layered LCO by GGA-PBEsol -> average volume per atom 7.9 Å³/atom [observed: volume = 8.06 Å³/atom (diffraction)]